We ran r2SCAN on orthorhombic silicon diselenide (Ibam, #72) and found that its length of lattice vector a is 6.269 Å, its lattice parameter b is 9.951 Å and its lattice parameter c is 5.875 Å. In experiments on it, a = 5.76, b = 6.03, c = 9.76 Å (diffraction, on the paper's own axes).

When ZrPd (Cmcm, #63) is calculated with HSEsol, the length of lattice vector a is 3.296 Å, the lattice parameter b is 10.365 Å and the lattice parameter c is 4.315 Å.

When matlockite-type lead fluorobromide is calculated with PBE0, the length of lattice vector a is 4.163 Å and the lattice parameter c is 7.939 Å. Experiment gives it a = 4.188, c = 7.605 Å (tetragonal).

When B2 RhAl (Pm-3m) is calculated with HSE06+D3, the length of lattice vector a is 2.929 Å. When RhAl (Pm-3m) is measured, a = 2.99 Å (CsCl type).

We ran HSE06 on potassium disilicate (Cc, #9) and found that its length of lattice vector a is 16.674 Å, its lattice parameter b is 11.294 Å, its lattice parameter c is 10.032 Å and its ∠(a, c) is 116.68 deg.

When full-Heusler Ni₂TiSn is calculated with optB86b-vdW, the length of lattice vector a is 6.075 Å. Experiment gives Ni2TiSn (Fm-3m) a = 6.09 Å (L2_1).

When CaCuP₂O₇ (P2₁/c, #14) is calculated with HSE06+D3, the length of lattice vector a is 5.182 Å, the lattice parameter b is 8.003 Å, the lattice parameter c is 13.161 Å and the ∠(a, c) is 111.87 deg.

When cubic zinc sulfide is calculated with vdW-DF3-opt2, the length of lattice vector a is 5.400 Å. In the lab, it shows a = 5.406 Å (sphalerite, synthetic).